## ordered Ba₀.₅Sr₀.₅Sc₂O₄ (space group P3̄1m, no. 162)
rigid-ion Morse (force field) results
modulus of rigidity (Hill average): 18.06 GPa
VRH-averaged elastic modulus E: 50.21 GPa
elastic constant C11: 118.7 GPa
elastic constant C12: 97.84 GPa
elastic constant C13: 44.70 GPa
elastic constant C33: 96.14 GPa

## Ba₃SeO₆ (space group R3̄, no. 148)
HSE06 results
cell parameter a: 6.116 angstrom
lattice parameter c: 14.53 angstrom
calculated density: 6.211 g/cm³
⟨dNN⟩: 2.073 angstrom

## Ir₈Co intermetallic (space group I4/mmm, no. 139)
HSE06 results
calculated bandgap energy: 0.00 eV

## PtCo3Al4 (space group Im-3m)
PBEsol results
K0: 190 GPa

## Cs₂NaInF₆ (cesium sodium indium fluoride) (space group Fm3̄m, no. 225)
GW (G0W0@r²SCAN) results
calculated lowest direct band-gap energy E_dir: 9.346 eV

## Sr₂GeS₃ (space group C2/c, no. 15), on the lattice of Sr2SnS3
r2SCAN results
remark: doubtful
harmonic mean of the directional hole effective masses: 1.776 mₑ

## ZrPd8 (space group I4/mmm)
SevenNet-l3i5 (machine-learned potential) results
remark: without LO-TO splitting
highest Γ-point phonon frequency: 190 cm⁻¹

## Mn3P (space group I-4), -1.6% uniaxial strain along [001]
PBEsol results
cell parameter a: 8.821 angstrom
lattice parameter c: 4.296 angstrom
calculated density: 7.779 g/cm³
⟨dNN⟩: 2.219 angstrom
minimum first-shell distance around Mn: 2.196 angstrom
longest center-to-vertex distance in the Mn coordination polyhedron: 2.776 angstrom
observed: unstrained Mn3P (Fe3P type, I-4): a = 9.178 Å (X-ray diffraction); unstrained Mn3P (I-4): density 6.7 g/cm³

## SrPbH₂O₂ClBr (space group P3m1, no. 156), -0.8% uniaxial strain along [11-20]
LDA results
cell volume per atom: 18.1 Å3/atom

## Mn₄CuAl₅ intermetallic (space group P4/mmm, no. 123)
r2SCAN results
magnetic moment: 1.08 μB per atom

## Y3AlO6 (space group Cmc21), at 9 GPa
LDA results
remark: doubtful: it includes the strain energy of another functional's geometry
ΔH relative to R3: -91.29 meV atom⁻¹

## CoGeO3 (space group R32), no spin
r2SCAN results
cell volume per atom: 9.3 Å3/atom
observed: CoGeO3 (C2/c): volume 11.11 Å³/atom (diffraction)

## InSn₂Sb₃ (indium tin antimonide) (space group Cmcm, no. 63)
HLE17 results
density of states within about 0.4 eV of the Fermi energy: 0.549 states/eV per atom

## Nb₂Si₃C₅ (space group I4̄m2, no. 119)
r2SCAN results
density of states within about 0.2 eV of the Fermi energy: 0.241 states/eV per atom

## ordered RaSrSi₀.₅Ge₀.₅ (space group P4̄m2, no. 115)
PET-MAD-S 1.6 (machine-learned potential) results
formation enthalpy: -0.49 eV per atom

## MnNi₃ intermetallic (space group I4/mmm, no. 139)
SevenNet-l3i5 (machine-learned potential) results
formation enthalpy: -0.10 eV per atom

## AgCd₂InSe₄ (silver cadmium indium selenide) (space group I4̄2m, no. 121)
AM05 results
modulus of rigidity (Hill average): 14.55 GPa
VRH-averaged elastic modulus E: 40.02 GPa
elastic constant C11: 64.34 GPa
elastic constant C12: 48.83 GPa
elastic constant C13: 48.05 GPa

## Ba₂SrMgS₄ (barium strontium magnesium sulfide) (space group P2/m, no. 10)
r2SCAN results
calculated density: 3.868 g/cm³
⟨dNN⟩: 2.930 angstrom
cell parameter a: 7.381 angstrom
b: 4.276 angstrom
lattice parameter c: 7.422 angstrom
β angle of the conventional unit cell: 109.3 deg

## HfSi2O6 (space group C222)
PBEsol results
cell volume per atom: 17.0 Å3/atom

## Y2Pt3PdCd2 (space group P3m1)
PBEsol results
calculated bandgap energy: 0.00 eV

## BaNb₅O₈ (barium niobium oxide) (space group P4/m, no. 83)
PBEsol results
density of states within about 0.4 eV of the Fermi energy: 0.200 states/eV per atom

## Cd₂ZnS₃ (cadmium zinc sulfide) (space group I4/mmm, no. 139)
r2SCAN results
formation enthalpy: -0.66 eV per atom

## PuBr₃ (plutonium bromide), ultrathin sheet
PET-OMat-S (machine-learned potential) results
lowest optical-branch frequency at the BZ center (negative for an imaginary mode): 38.84 cm⁻¹

## C8H18N2O4 (space group C2/m)
HSE12 results
calculated bandgap energy: 7.34 eV